r2SCAN, from the Fermi surface gives Zr3Tl4 (P4/mbm) a mean plasma frequency of 2.33 eV.
DFT (r2SCAN) gives TiS (P63/mmc) a mean atomic volume of 14.9 Å³/atom. Measurements on it find a volume of 15.18 Å³/atom (diffraction).
hybrid DFT (HSE06) predicts that Ca2P2Se6 (P21/c) has a calculated energy band gap of 3.14 eV.
DFT-PBE predicts that Li2MgSn2 (I4/mmm) (wavelength: 300, thickness: 10) has a lowest principal plasma energy of 2.96 eV, a reflectance R at λ = 300 nm of 74 %, a plasmonic quality factor −ε1/ε2 at 300 nm of 1.49, a lightness index L* of 87, an a* (+ red, − green) of 2 and a color coordinate b* of 13.
r2SCAN+rVV10 predicts that RbN3 (R-3m, rhombohedral) has an E_form of -0.19 eV atom⁻¹. When RbN3 (I4/mcm) is measured, the formation enthalpy is -3.766 kJ/mol (298.15 K, National Bureau of Standards evaluation of thermochemical measurements).
DFT (r2SCAN) predicts that KCO2(NO3) (P1) has a min. optical phonon freq. (Γ point) of 75 cm-1 and a highest phonon frequency at Γ with the non-analytical term correction of 2414 cm-1.
r2SCAN, of the electrons alone, at long wavelengths gives Na3AlF6 (R3) a double refraction of 0.000 and a real part of the refractive index of 1.350. Experiment gives Na3AlF6 (cryolite, P21/c) a refractive index of 1.34 (at 589 nm, natural mineral). Experiment gives Na3AlF6 (cryolite, monoclinic, P21/c) a size of the birefringence of 0.001 (at 589 nm, maximum birefringence).
DFT (r2SCAN) gives Ga2O3 (Cc, monoclinic) an ε(0) of 13.5. Experimentally, Ga2O3 (C2/m) has a static permittivity of 10 (approximate).